DFT results

U2Ni2In (P4/mbm), +2.4% biaxial strain in the (001) plane / HSE06 hybrid DFT / magnetic moment: 0.9 μB/atom
Fe3 Ni4 Pt1 (Pmmm) / AM05 / magnetic moment: 1.4 μB/atom
Pb1 Pu1 (Cmmm) / HSE06 hybrid DFT / magnetic moment: 2.8 μB/atom
Co1 Cr1 Ge1 (P-62m) / DFT-LDA / magnetic moment: 0.7 μB/atom
Fe2 Ni3 Pt2 (Cmmm), uniaxial ε_[100] = +1%, ε_⊥ = 0 / DFT (PBEsol) / magnetic moment: 1.2 μB/atom
GdAgOS (P4/nmm), on the lattice of GdAgOSe / DD-r²SCANH / magnetic moment: 1.8 μB/atom
Ir1 Ni2 Si4 V2 (P3m1), -1% axial strain in the [0001] direction / r2SCAN meta-GGA / magnetic moment: 0.2 μB/atom
GaVSe4 (P1) / HSE06 hybrid DFT / magnetic moment: 0.2 μB/atom
Mo2Re2S3Te5 (P3m1), at 2 GPa / r2SCAN meta-GGA / magnetic moment: 0.1 μB/atom
Gd1 H1 O1 (R-3m) / DD-r²SCANH / magnetic moment: 2.3 μB/atom
Ni13 Pd2 (P-1), constrained to the Pd2Cu13 lattice / HSE06 hybrid DFT / magnetic moment: 0.9 μB/atom
Co1 Cu4 Pd2 (R3m) / DFT (PBEsol) / magnetic moment: 0.3 μB/atom
Ga1 Mn1 Ni1 Pt1 (F-43m), at p = 8 GPa / r2SCAN meta-GGA / magnetic moment: 1.1 μB/atom
Al2 Co3 Pt1 (Cm) / optB88-vdW / magnetic moment: 0.3 μB/atom
Mo2Co3 (R-3m) / r2SCAN meta-GGA / magnetic moment: 1.2 μB/atom
iron monosulfide (FeS) (P-6m2) / LDA (VWN) (remark: not the ground state) / magnetic moment: 1.0 μB/atom
Fe1 Si2 Ti2 (P4/mbm) / PBEsol+SOC / magnetic moment: 0.2 μB/atom
MnTe (F-43m) / HSE06 hybrid DFT (remark: not the ground state) / magnetic moment: 2.5 μB/atom
Fe2 Sn1 (P-3m1) / r2SCAN meta-GGA / magnetic moment: 1.6 μB/atom
TiVFeCo (F-43m), +0.8% biaxial strain in the (001) plane / DFT (PBEsol) / magnetic moment: 0.4 μB/atom
lead ferrotantalate (Pb2FeTaO6) (Pmm2), uniaxial ε_[001] = +2%, ε_⊥ = 0 / DFT (PBEsol) (remark: not the ground state) / magnetic moment: 0.4 μB/atom
CuAl2O4 (Fd-3m) / PBEsol+D3(BJ) / magnetic moment: 0.1 μB/atom
Co1 Fe2 Si1 (Fm-3m) / PBEsol+SOC / magnetic moment: 1.1 μB/atom [measured: saturation moment per atom = 1.3 μB (polycrystal, 1.8 K, SQUID saturation magnetization)]
ZnCdMnNbO6 (P1), spins alternating (010) planes / HSE06 hybrid DFT / magnetic moment: 0.0 μB/atom